Relaxed structures from a DFT study of interstitial C in PbSe (Fm-3m)

They can include metastable forms and reference structures, such as a clean host or a free molecule. Learned potentials proposed many of the starting structures, and made any amorphous part.

A periodic cell (CPb64Se64, charge +1, atomic moments summing to 0.5 μB), relaxed in r2SCAN+rVV10:
129
Lattice="-12.2813 0 12.2813 0 12.2813 12.2813 -12.2813 12.2813 0" pbc="T T T"
Se -3.081 3.065 3.05
Se -6.155 6.132 3.04
Pb -0.015 3.075 3.062
Pb -12.276 9.221 3.053
Se -9.209 9.207 3.063
Se -12.289 12.287 3.075
C -3.853 5.365 5.988
Se -6.234 2.981 6.123
Pb -3.206 3.03 6.113
Pb -6.173 6.016 6.085
Se -9.217 6.124 6.123
Pb -12.248 6.161 6.131
Se -6.079 9.122 6.123
Pb -15.333 9.239 6.137
Se -12.252 9.244 6.137
Pb -9.202 9.207 6.127
Se -15.368 12.251 6.134
Pb -12.282 12.297 6.137
Se -9.218 12.274 6.126
Pb -6.173 12.289 6.122
Pb -9.205 15.306 6.118
Se -12.37 15.419 6.132
Se -2.586 6.627 6.211
Pb -12.282 3.077 9.211
Se -9.22 3.066 9.192
Pb -6.149 3.056 9.201
Se -12.265 6.148 9.209
Pb -9.196 6.135 9.196
Se -6.11 6.127 9.162
Pb -15.32 6.164 9.211
Pb -18.412 9.209 9.202
Se -15.34 9.222 9.21
Pb -12.265 9.217 9.222
Se -9.198 9.203 9.192
Pb -6.127 9.194 9.198
Se -3.065 9.246 9.204
Se -18.418 12.271 9.194
Pb -15.348 12.293 9.206
Se -12.282 12.285 9.198
Pb -9.207 12.271 9.206
Se -6.136 12.27 9.188
Se -9.217 15.347 9.181
Pb -6.146 15.333 9.2
Se -15.359 15.37 9.176
Pb -12.291 15.351 9.207
Se -12.233 18.422 9.214
Pb -15.327 18.437 9.308
Pb -12.277 -0.001 12.278
Se -12.287 3.078 12.273
Pb -9.219 3.056 12.262
Se -15.347 6.149 12.32
Pb -12.263 6.145 12.293
Se -9.204 6.136 12.255
Pb -6.14 6.133 12.261
Se -18.415 9.204 12.264
Pb -15.345 9.235 12.282
Se -12.279 9.212 12.281
Pb -9.212 9.21 12.267
Se -6.134 9.201 12.266
Pb -3.063 9.239 12.271
Se -21.491 12.276 12.266
Pb -18.43 12.272 12.263
Se -15.356 12.293 12.271
Pb -12.278 12.28 12.28
Se -9.21 12.276 12.267
Pb -6.15 12.269 12.261
Se -3.075 12.291 12.276
Se -18.427 15.344 12.261
Pb -9.222 15.335 12.258
Se -6.148 15.342 12.262
Pb -15.359 15.354 12.268
Se -12.291 15.359 12.271
Se -15.334 18.435 12.266
Pb -12.252 18.424 12.279
Se -9.2 18.416 12.264
Se -12.278 21.492 12.273
Pb -15.374 6.127 15.292
Pb -9.182 6.133 15.296
Pb -18.425 9.202 15.324
Se -9.211 9.202 15.341
Pb -6.141 9.195 15.326
Pb -21.501 12.274 15.324
Se -18.427 12.274 15.339
Pb -15.358 12.319 15.309
Pb -9.224 12.269 15.325
Se -6.146 12.269 15.332
Pb -3.076 12.279 15.34
Se -21.5 15.349 15.339
Pb -18.435 15.346 15.321
Se -9.221 15.346 15.329
Pb -6.162 15.327 15.316
Se -15.356 15.381 15.331
Pb -12.29 15.352 15.338
Se -18.4 18.412 15.328
Pb -15.338 18.446 15.341
Pb -9.219 18.417 15.324
Se -15.346 21.501 15.349
Se -12.265 6.138 15.364
Se -15.36 9.241 15.353
Pb -12.292 9.2 15.368
Se -12.29 12.285 15.35
Se -12.282 18.428 15.351
Se -12.273 9.219 18.42
Pb -9.203 9.232 18.407
Pb -15.403 9.554 18.399
Pb -12.26 12.286 18.419
Se -9.224 12.268 18.407
Se -15.361 12.432 18.412
Se -18.451 15.325 18.402
Pb -9.264 15.318 18.404
Pb -15.359 15.436 18.408
Se -12.314 15.372 18.413
Pb -24.225 18.363 18.441
Se -21.349 18.414 18.389
Pb -18.333 18.416 18.425
Se -15.306 18.463 18.419
Se -18.401 21.458 18.408
Pb -18.443 24.511 18.402
Pb -12.278 9.214 21.475
Pb -15.345 12.319 21.519
Se -12.281 12.288 21.485
Se -15.359 15.383 21.476
Pb -21.446 18.413 21.516
Se -18.385 18.413 21.47
Se -21.484 21.483 21.479
Pb -21.489 24.553 21.486
Pb -15.355 15.351 24.549
Pb -18.421 18.414 24.542
Pb -21.491 21.492 24.546

A periodic cell (CPb27Se27, charge +1, atomic moments summing to 0.5 μB), relaxed in r2SCAN+rVV10 with forces of up to 0.13 eV/Å left:
55
Lattice="9.2109 0 -9.2109 0 9.2109 -9.2109 9.2109 9.2109 0" pbc="T T T"
Se 9.537 9.205 -15.653
Se 15.37 15.35 -15.362
Pb 6.157 9.215 -15.315
Se 12.315 12.278 -15.314
Pb 12.35 15.317 -15.282
Pb 12.571 9.217 -15.063
Se 9.199 6.13 -12.384
Se 9.203 12.291 -12.381
Pb 6.165 6.134 -12.257
Pb 3.108 9.214 -12.266
Se 6.156 9.204 -12.269
Pb 9.241 9.216 -12.304
Pb 15.351 9.213 -12.281
Pb 6.165 12.293 -12.258
Se 15.336 12.252 -12.294
Se 12.268 15.351 -12.261
Pb 12.306 6.104 -12.216
Pb 12.3 12.323 -12.217
Se 12.306 9.209 -12.125
Se 8.967 9.211 -9.451
Se 9.079 3.072 -9.339
Pb 9.132 6.071 -9.288
Pb 9.13 12.354 -9.289
Se 9.08 15.345 -9.338
Se 6.034 6.129 -9.221
Se 12.164 6.112 -9.187
Pb 15.263 6.111 -9.175
Pb 6.115 9.216 -9.181
Se 6.033 12.293 -9.216
Se 12.166 12.301 -9.184
Pb 15.263 12.317 -9.182
Pb 12.199 3.112 -9.144
Pb 12.118 9.215 -9.099
Se 14.966 9.211 -9.061
Pb 12.201 15.312 -9.141
Se 2.771 9.206 -8.888
C 0.988 9.216 -8.227
Se 9.231 6.112 -6.253
Pb 9.326 9.215 -6.3
Se 9.238 12.302 -6.252
Pb 9.276 3.111 -6.221
Pb 9.281 15.312 -6.22
Pb 3.137 3.11 -6.074
Se 6.165 3.069 -6.148
Se 3.1 6.141 -6.108
Pb 6.205 6.103 -6.115
Se 6.301 9.209 -6.118
Pb 6.205 12.322 -6.121
Se 12.431 9.209 -5.993
Se 9.361 9.212 -3.451
Pb 9.247 6.111 -3.157
Pb 9.24 12.317 -3.158
Se 6.123 6.157 -3.086
Se 3.061 3.068 -3.045
Pb 8.601 9.205 -0.607

A periodic cell (CPb27Se27, atomic moments summing to 1.2 μB), relaxed in r2SCAN+rVV10:
55
Lattice="9.2109 0 -9.2109 0 9.2109 -9.2109 9.2109 9.2109 0" pbc="T T T"
C 12.894 12.88 -16
Pb 15.258 12.395 -15.486
Pb 12.308 15.228 -15.473
Se 9.21 9.131 -15.301
Se 15.412 15.414 -15.321
Se 11.863 11.817 -14.909
Se 6.174 9.22 -12.253
Pb 9.173 9.223 -12.332
Pb 15.286 9.241 -12.345
Se 15.351 12.302 -12.273
Se 12.332 15.315 -12.258
Pb 15.323 15.379 -12.325
Se 9.251 6.123 -12.244
Se 12.312 9.179 -12.196
Se 9.22 12.267 -12.209
Pb 12.285 12.296 -12.015
Pb 9.169 6.167 -9.259
Pb 6.114 9.238 -9.273
Pb 15.35 12.321 -9.263
Pb 12.256 15.383 -9.274
Pb 12.341 3.178 -9.162
Se 6.188 6.169 -9.179
Se 12.344 6.235 -9.217
Se 9.26 9.214 -9.155
Pb 12.237 9.233 -9.23
Se 15.408 9.245 -9.181
Pb 18.395 9.24 -9.249
Se 6.232 12.313 -9.233
Pb 9.198 12.294 -9.239
Se 9.273 15.365 -9.17
Se 9.285 3.092 -9.138
Se 3.129 9.273 -9.124
Se 12.342 12.331 -9.063
Pb 8.955 3.065 -6.194
Pb 6.116 6.16 -6.187
Pb 3.028 8.92 -6.219
Pb 9.136 9.192 -6.179
Pb 15.278 9.223 -6.193
Pb 9.158 15.325 -6.181
Se 6.029 3.087 -6.114
Se 3.118 5.987 -6.105
Se 9.265 6.068 -6.113
Se 12.294 9.139 -6.07
Se 6.118 9.243 -6.118
Se 9.192 12.229 -6.087
Pb 12.179 12.163 -6.063
Pb 6.109 3.084 -3.103
Pb 3.027 6.12 -3.098
Pb 9.189 6.124 -3.123
Se 6.184 6.156 -3.052
Pb 12.229 9.193 -3.109
Pb 9.183 12.27 -3.111
Se 3.099 3.047 -3.021
Se 9.245 9.194 -3.024
Pb 6.147 6.204 -0.08

A periodic cell (CPb27Se27, charge +4), relaxed in HSE06:
55
Lattice="9.2109 0 -9.2109 0 9.2109 -9.2109 9.2109 9.2109 0" pbc="T T T"
Se 9.198 9.197 -15.333
Se 12.643 12.708 -14.989
Se 14.992 14.954 -14.985
C 13.82 13.834 -13.812
Se 14.995 12.706 -12.636
Se 12.649 14.954 -12.636
Se 9.325 6.112 -12.3
Pb 12.257 6.167 -12.255
Se 12.318 9.081 -12.302
Pb 9.211 9.207 -12.296
Se 6.149 9.369 -12.272
Se 9.122 12.282 -12.281
Pb 6.196 12.269 -12.224
Pb 6.405 6.427 -12.021
Pb 12.046 12.022 -12.046
Se 12.304 6.113 -9.313
Se 6.14 12.285 -9.298
Se 9.211 3.067 -9.214
Pb 9.211 6.13 -9.214
Pb 3.039 6.153 -9.153
Se 3.09 9.198 -9.223
Pb 6.126 9.211 -9.212
Se 9.219 9.175 -9.206
Pb 12.264 9.198 -9.233
Se 15.349 9.197 -9.185
Pb 9.208 12.251 -9.212
Se 9.215 15.312 -9.209
Pb 6.155 3.044 -9.147
Se 6.122 6.114 -9.1
Se 12.282 12.279 -9.12
Pb 12.025 6.423 -6.395
Pb 6.379 12.023 -6.375
Pb 6.13 0.026 -6.156
Se 6.233 2.946 -6.229
Pb 9.151 3.039 -6.161
Pb 0.055 6.152 -6.174
Pb 6.167 6.171 -6.166
Se 2.968 6.288 -6.24
Pb 3.035 9.197 -6.178
Pb 9.188 9.2 -6.159
Pb 12.221 12.262 -6.199
Se 9.105 6.112 -6.12
Se 6.119 9.083 -6.106
Se 12.286 9.369 -6.14
Se 9.302 12.278 -6.142
Pb 3.057 0.026 -3.082
Pb 0.066 3.041 -3.058
Pb 6.152 9.204 -3.062
Se 9.239 9.198 -3.075
Se 2.982 2.946 -2.978
Pb 9.157 6.158 -3.042
Se 6.247 6.292 -2.967
Pb 3.051 3.038 -0.063
Pb 6.172 6.158 -0.058
Pb 9.201 9.202 -0.012

A periodic cell (CPb27Se27, charge +3, net moment 1 μB), relaxed in HSE06:
55
Lattice="9.2109 0 -9.2109 0 9.2109 -9.2109 9.2109 9.2109 0" pbc="T T T"
Pb 15.364 15.368 -18.41
Pb 18.406 15.362 -15.369
Se 9.188 9.209 -15.337
Se 12.645 12.708 -14.989
Se 15.016 14.971 -15.012
C 13.821 13.84 -13.812
Se 14.997 12.706 -12.637
Se 12.625 14.971 -12.614
Se 9.328 6.12 -12.288
Se 12.326 9.083 -12.31
Pb 9.208 9.2 -12.29
Se 6.157 9.375 -12.263
Se 9.127 12.272 -12.284
Pb 9.228 15.368 -12.268
Pb 6.201 12.295 -12.221
Pb 6.426 6.427 -11.999
Pb 12.046 12.02 -12.045
Se 12.293 6.115 -9.318
Se 6.138 12.273 -9.294
Se 9.207 3.049 -9.216
Pb 9.211 6.136 -9.212
Se 3.086 9.209 -9.234
Pb 6.132 9.202 -9.214
Se 9.218 9.21 -9.205
Pb 12.268 9.192 -9.232
Se 15.346 9.215 -9.176
Pb 9.211 12.277 -9.211
Se 9.214 15.316 -9.209
Pb 12.265 15.362 -9.223
Pb 6.162 3.053 -9.134
Se 6.136 6.122 -9.097
Se 12.28 12.264 -9.123
Pb 12.003 6.421 -6.417
Pb 6.38 12.021 -6.375
Se 2.949 6.276 -6.259
Se 6.217 2.937 -6.212
Pb 9.138 3.047 -6.166
Pb 3.031 9.179 -6.18
Pb 9.19 9.19 -6.155
Pb 15.342 9.198 -6.158
Pb 12.224 12.281 -6.199
Se 9.102 6.113 -6.13
Pb 6.128 6.16 -6.12
Se 6.11 9.083 -6.099
Se 12.275 9.372 -6.149
Se 9.301 12.263 -6.144
Pb 3.091 6.159 -3.084
Pb 6.151 9.195 -3.061
Se 9.249 9.214 -3.078
Pb 12.265 9.198 -3.08
Se 2.999 2.937 -2.996
Pb 0.077 3.052 -3.049
Se 6.268 6.293 -2.947
Pb 3.045 3.047 -0.075
Pb 9.197 9.186 -0.014

A periodic cell (CPb27Se27, charge +2), relaxed in HSE06:
55
Lattice="9.2109 0 -9.2109 0 9.2109 -9.2109 9.2109 9.2109 0" pbc="T T T"
Pb 12.297 12.275 -18.398
Se 8.969 9.351 -15.576
Pb 18.384 15.355 -15.379
Pb 12.184 9.173 -15.284
Se 12.231 12.24 -15.3
Pb 15.168 12.354 -15.299
Pb 12.344 15.251 -15.287
Se 15.34 15.374 -15.329
Pb 9.273 9.179 -12.363
Se 9.251 6.062 -12.283
Se 6.216 9.181 -12.26
Se 9.254 12.24 -12.321
Pb 6.157 12.273 -12.256
Se 15.394 12.264 -12.283
Pb 6.172 6.079 -12.21
Se 12.364 9.157 -12.189
Pb 12.352 12.245 -12.202
Pb 9.265 15.253 -12.21
Se 12.322 15.3 -12.232
Pb 3.225 9.158 -12.118
Se 9.386 9.182 -9.531
Pb 9.255 12.357 -9.384
Pb 9.264 6.175 -9.308
Pb 6.048 9.201 -9.294
Pb 6.151 3.071 -9.191
Se 9.203 3.104 -9.206
Pb 3.13 6.079 -9.17
Se 12.287 6.108 -9.16
Se 6.155 6.171 -9.185
Pb 12.305 9.157 -9.203
Se 15.372 9.205 -9.182
Pb 18.389 9.242 -9.245
Se 6.144 12.289 -9.197
Se 12.27 12.264 -9.16
Pb 6.133 15.326 -9.207
Se 9.223 15.378 -9.215
Se 3.08 9.184 -9.128
Pb 8.464 9.838 -6.872
Pb 9.117 3.011 -6.227
Pb 15.303 9.24 -6.163
Se 6.138 3.104 -6.135
Se 3.06 6.057 -6.09
Pb 6.033 6.171 -6.076
Pb 12.223 12.274 -6.08
Se 9.257 12.498 -6.093
Se 9.314 6.805 -6.025
Se 11.744 9.055 -5.976
Se 5.803 9.174 -5.957
C 9.86 8.626 -5.483
Se 9.365 9.056 -3.596
Se 6.181 6.106 -3.052
Pb 9.264 12.28 -3.124
Se 3.101 3.029 -3.029
Pb 3.143 6.076 -2.989
Pb 6.141 9.156 -3.038

A periodic cell (CPb27Se27, charge +1, net moment 1 μB), relaxed in HSE06 with forces of up to 0.29 eV/Å left:
55
Lattice="9.2109 0 -9.2109 0 9.2109 -9.2109 9.2109 9.2109 0" pbc="T T T"
C 12.842 11.631 -15.948
Pb 18.317 15.347 -15.407
Pb 15.353 18.395 -15.37
Se 9.335 9.307 -15.342
Se 15.305 15.328 -15.314
Se 11.892 12.758 -14.92
Se 9.268 6.166 -12.254
Pb 12.242 6.162 -12.293
Se 6.189 9.213 -12.255
Pb 9.191 9.229 -12.335
Se 12.341 9.29 -12.329
Pb 18.393 12.29 -12.317
Pb 15.3 15.322 -12.33
Se 9.249 12.301 -12.231
Se 15.359 12.272 -12.245
Se 12.322 15.39 -12.22
Pb 12.307 12.281 -11.969
Pb 9.167 6.102 -9.267
Pb 6.148 9.139 -9.289
Pb 12.238 9.165 -9.303
Pb 9.162 12.257 -9.262
Pb 12.224 15.329 -9.266
Se 9.273 3.05 -9.151
Se 6.183 6.108 -9.16
Se 3.117 9.135 -9.216
Se 9.263 9.207 -9.187
Se 15.376 9.191 -9.155
Pb 3.089 12.141 -9.192
Pb 15.339 12.233 -9.249
Se 6.199 12.251 -9.192
Se 9.253 15.345 -9.166
Se 12.331 6.074 -9.1
Se 12.328 12.238 -9.065
Pb 3.088 9.257 -6.27
Pb 8.928 3.073 -6.215
Pb 6.102 6.119 -6.18
Pb 12.246 6.483 -6.228
Pb 9.137 9.216 -6.19
Pb 6.072 12.143 -6.243
Se 6.039 3.067 -6.093
Pb 2.97 3.194 -6.061
Se 9.233 6.213 -6.106
Se 3.082 6.254 -6.069
Se 6.194 9.164 -6.101
Se 12.343 9.371 -6.139
Se 9.204 12.327 -6.101
Pb 6.13 3.061 -3.081
Pb 9.169 6.123 -3.128
Pb 6.138 9.186 -3.092
Se 9.274 9.243 -3.053
Pb 12.254 9.222 -3.072
Se 3.103 3.099 -3.027
Se 6.178 6.143 -3.025
Pb 6.105 6.099 -0.051
Pb 9.149 9.173 -0.069

A periodic cell (CPb27Se27, charge -1, net moment 1 μB), relaxed in HSE06:
55
Lattice="9.2109 0 -9.2109 0 9.2109 -9.2109 9.2109 9.2109 0" pbc="T T T"
Pb 12.341 12.439 -18.302
C 12.862 12.887 -16.02
Pb 15.155 12.446 -15.511
Pb 12.31 15.137 -15.522
Se 9.204 9.12 -15.271
Se 15.454 15.435 -15.349
Se 11.836 11.805 -14.893
Pb 15.26 9.243 -12.369
Se 6.167 9.224 -12.25
Pb 9.161 9.203 -12.326
Se 15.333 12.316 -12.266
Se 12.323 15.322 -12.261
Pb 15.307 15.35 -12.345
Se 9.237 6.129 -12.223
Se 12.294 9.176 -12.169
Se 9.198 12.264 -12.175
Pb 12.266 12.27 -12.033
Se 12.395 6.265 -9.257
Pb 6.104 9.249 -9.266
Pb 15.351 12.313 -9.261
Se 6.277 12.358 -9.27
Pb 12.268 15.363 -9.269
Pb 9.203 0.036 -9.228
Pb 9.184 6.134 -9.246
Se 6.221 6.203 -9.202
Pb 12.246 9.239 -9.222
Se 15.441 9.26 -9.197
Pb 9.196 12.285 -9.21
Se 9.297 15.391 -9.17
Se 9.309 3.107 -9.096
Se 9.274 9.222 -9.135
Se 3.147 9.259 -9.11
Se 12.381 12.321 -9.074
Pb 8.975 3.044 -6.158
Pb 6.119 6.145 -6.199
Pb 3.041 8.94 -6.228
Pb 9.14 9.194 -6.171
Pb 15.262 9.233 -6.206
Pb 9.171 15.297 -6.182
Se 6.022 3.061 -6.129
Se 3.149 6.023 -6.122
Se 9.281 6.068 -6.101
Se 12.286 9.13 -6.051
Se 6.118 9.199 -6.12
Se 9.209 12.234 -6.052
Pb 12.189 12.162 -6.06
Se 3.055 3.065 -3.067
Pb 6.058 3.073 -3.123
Pb 3.018 6.089 -3.114
Pb 9.183 6.1 -3.131
Se 6.183 6.174 -3.068
Pb 12.216 9.185 -3.12
Pb 9.174 12.255 -3.118
Se 9.236 9.192 -3.001
Pb 6.167 6.198 -0.102

A periodic cell (CPb27Se27, charge -2), relaxed in HSE06:
55
Lattice="9.2109 0 -9.2109 0 9.2109 -9.2109 9.2109 9.2109 0" pbc="T T T"
Pb 12.391 12.394 -18.262
C 12.887 12.859 -16.045
Pb 15.115 12.408 -15.557
Pb 12.329 15.043 -15.531
Se 15.445 15.458 -15.372
Se 9.201 9.108 -15.253
Se 11.8 11.805 -14.883
Pb 15.25 9.245 -12.38
Pb 15.283 15.346 -12.371
Se 6.159 9.222 -12.262
Pb 9.164 9.2 -12.32
Se 15.328 12.316 -12.281
Se 9.216 6.139 -12.198
Se 12.285 9.174 -12.158
Se 9.184 12.265 -12.154
Se 12.317 15.348 -12.203
Pb 12.25 12.278 -12.061
Se 12.42 6.29 -9.258
Pb 6.112 9.242 -9.273
Pb 15.361 12.306 -9.274
Se 6.315 12.366 -9.313
Pb 9.223 0.041 -9.205
Pb 9.205 6.125 -9.228
Se 6.249 6.213 -9.232
Pb 12.256 9.237 -9.196
Se 15.461 9.259 -9.218
Pb 9.23 12.286 -9.193
Se 9.309 15.403 -9.155
Pb 12.281 15.355 -9.242
Se 9.314 3.109 -9.075
Se 3.161 9.245 -9.125
Se 9.282 9.216 -9.122
Se 12.391 12.334 -9.084
Pb 6.104 6.138 -6.223
Pb 3.053 8.98 -6.213
Pb 9.164 9.184 -6.154
Pb 15.247 9.227 -6.209
Pb 9.183 15.291 -6.18
Se 6.013 3.082 -6.149
Pb 8.973 3.052 -6.148
Se 3.109 6.047 -6.086
Se 9.192 6.088 -6.082
Se 6.147 9.193 -6.131
Pb 12.188 12.174 -6.066
Se 12.3 9.173 -6.049
Se 9.202 12.223 -6.038
Se 3.05 3.061 -3.076
Pb 6.031 3.074 -3.148
Pb 3.006 6.08 -3.118
Pb 9.174 6.098 -3.134
Se 6.174 6.183 -3.082
Pb 12.211 9.193 -3.136
Pb 9.168 12.256 -3.122
Se 9.222 9.194 -2.981
Pb 6.165 6.204 -0.108

A periodic cell (CPb27Se27), relaxed in HSE06:
55
Lattice="9.2109 0 -9.2109 0 9.2109 -9.2109 9.2109 9.2109 0" pbc="T T T"
C 12.833 11.623 -15.986
Pb 18.321 15.328 -15.398
Pb 15.36 18.387 -15.376
Se 9.334 9.317 -15.335
Se 15.314 15.37 -15.326
Se 11.895 12.763 -14.897
Pb 12.231 6.149 -12.313
Se 6.183 9.208 -12.263
Pb 9.193 9.233 -12.335
Se 12.333 9.295 -12.331
Pb 18.383 12.289 -12.313
Pb 15.274 15.306 -12.345
Se 9.253 6.178 -12.243
Se 9.204 12.317 -12.199
Se 15.336 12.271 -12.236
Se 12.302 15.414 -12.215
Pb 12.287 12.278 -11.996
Pb 9.183 6.09 -9.252
Se 3.157 9.116 -9.263
Pb 6.165 9.13 -9.287
Pb 12.255 9.165 -9.291
Pb 12.233 15.305 -9.25
Se 6.201 6.111 -9.182
Se 9.285 9.203 -9.188
Se 15.402 9.175 -9.178
Se 6.232 12.235 -9.224
Pb 15.33 12.227 -9.234
Pb 9.165 12.254 -9.232
Se 9.259 15.352 -9.159
Se 9.295 3.055 -9.128
Se 12.337 6.103 -9.11
Pb 3.096 12.08 -9.119
Se 12.358 12.257 -9.065
Pb 3.072 9.333 -6.274
Pb 5.971 12.084 -6.264
Pb 8.975 3.088 -6.178
Pb 6.077 6.099 -6.188
Pb 12.245 6.455 -6.225
Pb 9.155 9.228 -6.186
Se 12.389 9.366 -6.175
Se 6.039 3.092 -6.098
Se 9.232 6.238 -6.091
Se 3.096 6.269 -6.089
Se 6.245 9.147 -6.125
Se 9.206 12.331 -6.072
Pb 2.958 3.187 -6.032
Se 3.056 3.099 -3.05
Pb 6.097 3.054 -3.102
Pb 9.159 6.126 -3.12
Pb 6.13 9.196 -3.105
Pb 12.252 9.225 -3.081
Se 6.166 6.149 -3.031
Se 9.252 9.251 -3.036
Pb 9.166 9.188 -0.056
Pb 6.099 6.086 -0.045

A periodic cell (CPb27Se27, net moment 2 μB), relaxed in HSE06:
55
Lattice="9.2109 0 -9.2109 0 9.2109 -9.2109 9.2109 9.2109 0" pbc="T T T"
C 12.873 11.676 -15.996
Pb 18.338 15.351 -15.391
Se 9.279 9.3 -15.318
Se 15.338 15.349 -15.322
Se 11.869 12.742 -14.905
Pb 15.277 15.312 -12.355
Pb 12.223 6.141 -12.326
Se 6.185 9.202 -12.262
Pb 9.18 9.224 -12.333
Se 12.333 9.259 -12.259
Se 15.353 12.272 -12.253
Pb 18.382 12.289 -12.321
Se 9.255 6.17 -12.227
Se 9.225 12.309 -12.203
Se 12.312 15.4 -12.2
Pb 12.282 12.264 -12.007
Pb 9.18 6.099 -9.254
Pb 6.147 9.131 -9.301
Pb 12.247 9.178 -9.266
Pb 15.343 12.236 -9.262
Se 6.21 6.118 -9.179
Se 3.135 9.118 -9.221
Se 9.276 9.201 -9.165
Se 15.4 9.188 -9.172
Pb 3.125 12.151 -9.163
Se 6.236 12.254 -9.238
Pb 9.189 12.255 -9.246
Pb 12.231 15.325 -9.243
Se 9.293 3.06 -9.131
Se 12.346 6.099 -9.123
Se 12.347 12.254 -9.071
Se 9.268 15.359 -9.147
Pb 3.09 9.322 -6.27
Pb 6.037 12.145 -6.292
Pb 8.952 3.067 -6.2
Pb 6.066 6.112 -6.195
Pb 12.242 6.429 -6.226
Pb 9.159 9.225 -6.18
Pb 15.324 9.183 -6.187
Se 6.039 3.078 -6.102
Pb 2.971 3.169 -6.071
Se 3.1 6.221 -6.073
Se 9.228 6.238 -6.083
Se 6.211 9.149 -6.109
Se 12.337 9.339 -6.103
Se 9.201 12.345 -6.079
Pb 6.1 3.051 -3.114
Pb 9.165 6.125 -3.125
Pb 6.11 9.185 -3.109
Pb 12.234 9.223 -3.1
Se 3.09 3.097 -3.035
Se 6.179 6.145 -3.037
Se 9.251 9.24 -3.023
Pb 6.106 6.107 -0.061
Pb 9.161 9.185 -0.049

A periodic cell (CPb27Se27, charge +4), relaxed in DD-RSH-CAM:
55
Lattice="9.2109 0 -9.2109 0 9.2109 -9.2109 9.2109 9.2109 0" pbc="T T T"
Pb 12.245 9.218 -15.389
Se 9.196 9.197 -15.333
Se 12.637 12.708 -14.995
Se 14.994 14.955 -14.987
C 13.82 13.834 -13.812
Se 15 12.706 -12.631
Se 12.647 14.954 -12.633
Se 9.328 6.108 -12.304
Pb 12.273 6.15 -12.269
Se 12.322 9.078 -12.308
Pb 9.213 9.205 -12.295
Pb 15.365 9.223 -12.271
Se 6.146 9.378 -12.275
Se 9.122 12.283 -12.285
Pb 6.181 12.289 -12.24
Pb 6.407 6.431 -12.02
Pb 12.047 12.021 -12.048
Se 12.307 6.109 -9.314
Se 6.136 12.286 -9.298
Pb 6.156 3.044 -9.163
Se 9.211 3.068 -9.214
Pb 9.21 6.128 -9.214
Pb 3.042 6.15 -9.169
Se 3.09 9.198 -9.225
Pb 6.127 9.209 -9.211
Se 9.218 9.173 -9.206
Pb 12.266 9.197 -9.235
Se 15.347 9.198 -9.185
Pb 9.208 12.251 -9.212
Se 9.215 15.309 -9.209
Se 6.119 6.111 -9.098
Se 12.284 12.28 -9.119
Pb 12.024 6.426 -6.395
Pb 6.377 12.022 -6.372
Se 6.238 2.94 -6.233
Pb 9.168 3.039 -6.162
Pb 0.039 6.15 -6.171
Pb 6.152 6.153 -6.151
Se 2.963 6.295 -6.245
Pb 9.187 9.199 -6.157
Pb 15.339 9.219 -6.153
Pb 12.238 12.282 -6.183
Se 9.104 6.108 -6.118
Se 6.113 9.08 -6.103
Se 12.285 9.377 -6.14
Se 9.304 12.279 -6.14
Pb 0.049 3.042 -3.056
Se 9.239 9.198 -3.077
Pb 12.271 9.219 -3.083
Se 2.978 2.94 -2.974
Pb 9.173 6.155 -3.044
Se 6.253 6.299 -2.962
Pb 3.049 3.038 -0.045
Pb 6.17 6.155 -0.044
Pb 9.201 9.2 -0.012

A periodic cell (CPb27Se27, charge +3, net moment 1 μB), relaxed in DD-RSH-CAM:
55
Lattice="9.2109 0 -9.2109 0 9.2109 -9.2109 9.2109 9.2109 0" pbc="T T T"
Pb 15.365 15.369 -18.4
Pb 18.396 15.362 -15.369
Pb 15.341 18.393 -15.365
Se 9.185 9.208 -15.337
Se 12.638 12.701 -14.996
Se 15.021 14.972 -15.016
C 13.821 13.836 -13.813
Se 15.003 12.7 -12.631
Se 12.62 14.972 -12.61
Se 9.329 6.116 -12.29
Se 12.329 9.08 -12.315
Pb 9.211 9.201 -12.29
Pb 15.366 9.22 -12.269
Se 6.156 9.384 -12.265
Se 9.127 12.272 -12.286
Pb 9.238 15.368 -12.268
Pb 12.269 18.392 -12.293
Pb 6.185 12.315 -12.236
Pb 6.419 6.431 -12.006
Pb 12.05 12.019 -12.049
Se 12.295 6.11 -9.318
Se 6.135 12.273 -9.294
Se 9.207 3.049 -9.216
Pb 6.162 3.052 -9.151
Pb 9.211 6.134 -9.212
Se 3.086 9.208 -9.236
Pb 6.132 9.202 -9.211
Se 9.217 9.206 -9.206
Pb 12.269 9.192 -9.234
Se 15.344 9.214 -9.175
Pb 9.211 12.275 -9.211
Se 9.214 15.313 -9.209
Pb 12.265 15.362 -9.232
Se 6.133 6.118 -9.097
Se 12.281 12.265 -9.123
Pb 12.01 6.425 -6.41
Pb 6.377 12.02 -6.37
Se 2.946 6.287 -6.262
Se 6.22 2.932 -6.216
Pb 9.156 3.045 -6.165
Pb 3.029 9.204 -6.182
Pb 9.188 9.19 -6.154
Se 12.274 9.38 -6.15
Pb 12.241 12.302 -6.183
Pb 6.116 6.143 -6.109
Se 9.101 6.109 -6.128
Se 6.105 9.079 -6.096
Se 9.302 12.263 -6.143
Pb 3.103 6.142 -3.095
Se 9.249 9.213 -3.079
Se 2.995 2.932 -2.992
Pb 0.06 3.05 -3.05
Se 6.272 6.303 -2.944
Pb 3.045 3.046 -0.057
Pb 9.198 9.186 -0.013
